First-principles data

Ga$_2$Ag$_3$Ca (Cmmm), ε$_{biax}$ = +1% in the (001) plane | HISS | calculated energy band gap: 0.00 eV
GaIn$_2$P$_3$ (I-4m2), under 4 GPa | evGW@r2SCAN | calculated energy band gap: 2.10 eV
HfScYMgO$_6$ (R3), ε$_{biax}$ = -1.2% in the (0001) plane | HSE06 | calculated energy band gap: 6.43 eV
CuAl$_2$Co (P4/mmm) | HISS | calculated energy band gap: 0.00 eV
NaO (C2/m) | HISS | calculated energy band gap: 5.10 eV
VTiTa$_2$N$_4$ (P4mm) | r2SCAN | calculated energy band gap: 0.00 eV
ZnCa$_3$O$_4$ (Cmmm) | HSE06 | calculated energy band gap: 4.60 eV
ordered Sc$_{0.5}$In$_{0.25}$Al$_{0.25}$N (R-3m), ε$_{biax}$ = -0.75% in the (0001) plane | r2SCAN | calculated energy band gap: 1.77 eV
Ru$_2$LaP$_2$ (Fmmm) | HSE12s | calculated energy band gap: 0.00 eV [experimental value: Ru2LaP2 (phase not stated): band gap 0 eV (a metal, no gap)]
Zn$_4$Ni$_2$Mn (R-3m) | r2SCAN | calculated energy band gap: 0.00 eV
Gd2S3-type Y$_2$O$_3$ (Pnma) | HSE06 | calculated energy band gap: 4.29 eV [experimental value: Y2O3 (Ia-3): band gap 5.7 eV]
In$_2$ScYN$_4$ (I4/mmm), under 8 GPa | HSE06 | calculated energy band gap: 1.25 eV
ZnCu$_2$GeSe$_4$ (I-4) | HSE06 | calculated energy band gap: 1.15 eV [experimental value: band gap 1.38 eV (powder, diffuse reflectance)]
CdZn5Se6 (P3m1) | PBE0 | calculated energy band gap: 2.65 eV [experimental value: CdZn5Se6 (alloy, F-43m): band gap 2.43 eV (295 K, free-exciton photoluminescence)]
GaP (P4$_2$/mnm) | HSE06 | calculated energy band gap: 1.87 eV [experimental value: GaP (F-43m): band gap 2.35 eV]
HgNb$_3$ (Pm-3n) | HSE06 | calculated energy band gap: 0.00 eV
α-WP$_2$ | HSEsol | calculated energy band gap: 0.00 eV [experimental value: WP2 (Cmc21): band gap 0 eV (a metal, no gap)]
HfIr2Ga (I4/mmm), -0.8% biaxial strain in the (001) plane | HSE06 | calculated energy band gap: 0.00 eV
Mo$_2$HfO$_8$ (P-3m1), ε$_{biax}$ = -1.2% in the (0001) plane | HSE06+D3 | calculated energy band gap: 4.86 eV
PtCaGe (P6$_3$/mmc) | HSE06 | calculated energy band gap: 0.00 eV
Hg$_3$SnMg$_2$Se$_3$Te$_3$ (Cm), same cell size and shape as Mg$_2$ZnHg$_3$Se$_3$Te$_3$ | HISS | calculated energy band gap: 1.82 eV
Ga$_7$P$_3$As$_2$Sb$_2$ (R3m), strained +1.2% in shear between [11-20] and [0001] | HISS | calculated energy band gap: 0.68 eV
ordered In$_{0.2}$Ga$_{0.8}$P$_{0.4}$As$_{0.6}$ (R3m), ε$_{biax}$ = -1.2% in the (0001) plane | r2SCAN+rVV10+SOC | calculated energy band gap: 1.08 eV
rhombohedral IrCsS2 (R-3m) | WC | calculated energy band gap: 1.11 eV